Calculated properties

| formula | symmetry | case | observed | theory | remark | result |
|---|---|---|---|---|---|---|
| AlC₂HfNb₂ | No. 194 | - | - | r2SCAN meta-GGA | - | volume 13.9 Å³/atom |
| AlIn₆Sb₇ | No. 160 | - | - | r2SCAN meta-GGA | - | unit cell dimension a 4.600 Å; lattice constant c 78.80 Å; density ρ 5.410 g/cm3; average distance from each atom to its closest neighbor 2.800 Å; smallest first-neighbour distance of indium 2.825 Å; longest In–neighbour distance in the first coordination sphere 2.848 Å |
| O₈TiZr₃ | No. 121 | +0.8% biaxial strain in the (001) plane | - | DFT (PBEsol) | doubtful | harmonic mean of the directional hole effective masses 1.632 m0 |
| Al₄AsNP₂ | No. 156 | at 7.5 GPa | - | DFT (PBEsol) | - | volume 17.1 Å³/atom |
| CoFe₅GeMn | No. 6 | - | - | DFT (PBEsol) | - | mean density of states in a window of roughly ±0.4 eV centred on E_F 0.987 states/eV per atom; electron spin polarization in an energy window around E_F -0.65 %; largest single-site spin moment (m_max) 2.366 μB |
| Ba2LuWO6 | Fm-3m | - | - | r2SCAN meta-GGA | - | volume 14.5 Å³/atom |
| Pd2Cu3 | I4/mmm | - | - | r2SCAN meta-GGA | - | mean density of states in a window of roughly ±0.2 eV centred on E_F 0.272 states/eV per atom |
| Ba₂In₄IrPt | No. 38 | +1% uniaxial strain along [010] | - | r2SCAN meta-GGA | - | energy relative to the unstrained structure 0.571 meV per atom; uniaxial stress (tension positive) 0.624 GPa |
| AlCuNiRu | No. 99 | - | - | DFT (PBEsol) | - | volume 12.2 Å³/atom |
| GeHfIrMn | No. 216 | - | - | r2SCAN meta-GGA | - | formation energy -0.40 eV/atom |
| Ba₂BiO₆Ta | No. 25 | - | - | DFT (PBEsol) | - | volume 17.4 Å³/atom |
| CaB2Se4 | Cccm | on the lattice of CaB2S4 | - | MS-PBEl | - | harmonic mean of the directional hole effective masses 0.469 m0 |
| CuGeOS | No. 129 | - | - | TM | - | mean density of states in a window of roughly ±0.2 eV centred on E_F 0.344 states/eV per atom |
| Pt₈Ti | No. 139 | - | volume = 14.96 Å³/atom (diffraction) | GFN1-xTB (tight binding) | - | volume 16.8 Å³/atom |
| BaCo₄P₈Sr | No. 123 | +2% biaxial strain in the (001) plane | - | DFT (PBEsol) | - | mean density of states in a window of roughly ±0.4 eV centred on E_F 0.558 states/eV per atom; mean in-plane stress (negative in compression) 4.215 GPa |
| Cr₃P₆Sb₂W | No. 8 | - | - | DFT (PBEsol) | - | computed band gap E_g 0.00 eV |
| GeNY₃ | No. 221 | - | - | N12 | - | volume 20.1 Å³/atom |
| Hf2CSe | P63/mmc | - | - | r2SCAN meta-GGA | - | formation energy -1.36 eV/atom |
| CuMn₂Ni₂Pd | No. 123 | - | - | r2SCAN meta-GGA | - | mean density of states in a window of roughly ±0.4 eV centred on E_F 0.406 states/eV per atom; electron spin polarization in an energy window around E_F -25.06 %; largest single-site spin moment (m_max) 3.918 μB; ΔE relative to the I4/mmm ordered structure (67% unlike pairs) -7.341 meV per atom |
| BeCd₂Mg₃Se₆ | No. 156 | - | - | PBEsol0 | - | computed band gap E_g 2.86 eV |
| CsCl-type CoSi | Pm-3m | +1.6% uniaxial strain along [001] | - | DFT (PBEsol) | - | mean density of states in a window of roughly ±0.2 eV centred on E_F 0.834 states/eV per atom; Fermi-surface average of v_F 2.626 10⁵ m/s; electron spin polarization in an energy window around E_F -50.33 %; largest single-site spin moment (m_max) 0.469 μB; energy relative to the unstrained structure -1.786 meV per atom; uniaxial stress (tension positive) -1.713 GPa |
| Ba₂GaNbO₆ | No. 123 | -0.8% uniaxial strain along [100] | - | DFT (PBEsol) | doubtful | electron band mass 0.41 m0 |
| Si3C2Sn | P3m1 | - | - | HSE06 hybrid DFT | without LO-TO splitting | maximum zone-center phonon frequency (no LO-TO splitting) 823 cm^-1 |
| CCuNO | No. 63 | at 8 GPa | - | r2SCAN+D3(BJ) | - | electron band mass 0.53 m0 |